{"compound": "Ba₅In₄Te₄S₇", "space_group": "Imm2, no. 44", "method": "DFT-r2SCAN", "bulk modulus [GPa]": 34}
{"compound": "tin disulfide", "space_group": "Fd-3m, no. 227", "method": "DFT-r2SCAN", "lattice thermal conductivity along a at 300 K by the Boltzmann equation in r2SCAN [W/(m K)]": 6.50, "lattice thermal conductivity along b at 300 K by the Boltzmann equation in r2SCAN [W/(m K)]": 6.50, "lattice thermal conductivity along c at 300 K by the Boltzmann equation in r2SCAN [W/(m K)]": 6.50, "free path beyond which half of the heat is carried at 300 K by the Boltzmann equation in r2SCAN [nm]": 107.3, "mean lattice thermal conductivity with one isotope of each element at 300 K by the Boltzmann equation in r2SCAN [W/(m K)]": 6.64, "share of the heat-carrying phonons' scattering that is by four-phonon collisions at 300 K by the Boltzmann equation in r2SCAN [%]": 3.7, "measured": "SnS2 (P-3m1): thermal conductivity = 3.45 W/(m K) (nanostructure, 16 nm, in the basal plane, 295 K, microfabricated thermoelectric measurement platform)"}
{"compound": "Lu₅In₃", "space_group": "P6₃/mcm, no. 193", "method": "DFT-r2SCAN", "density [g/cm³]": 9.36, "energy above competing phases [meV/atom]": 6, "cohesive energy [eV/atom]": 4.04, "states at Fermi level [per eV per atom]": 1.02}
{"compound": "ScHf₅N₃", "space_group": "C2/m, no. 12", "method": "DFT-r2SCAN", "bulk modulus [GPa]": 190}
{"compound": "CsTiVF₆", "space_group": "Imma, no. 74", "method": "r2SCAN+U", "largest atomic moment [μB]": 2.23, "magnetisation [T]": 0.31, "lead of parallel spins over the best other order [meV per magnetic atom]": 4}
{"compound": "thenardite-type silver sulfate", "method": "DFT-r2SCAN", "volume [Å³ per atom]": 14, "measured": "volume = 13.40 Å³/atom (diffraction)"}
{"compound": "Y2GeP", "space_group": "C2/m", "system": "temperature: 300", "method": "DFT-HSE06", "share of the heat-carrying phonons' scattering that is by four-phonon collisions at 300 K by the Boltzmann equation in HSE06 [%]": 5.7, "free path beyond which half of the heat is carried at 300 K by the Boltzmann equation in HSE06 [nm]": 33.2}
{"compound": "BaPtGe₃", "space_group": "I4mm, no. 107", "method": "DFT-r2SCAN", "volume [Å³ per atom]": 22, "measured": "volume = 21.31 Å³/atom (293 K, diffraction)"}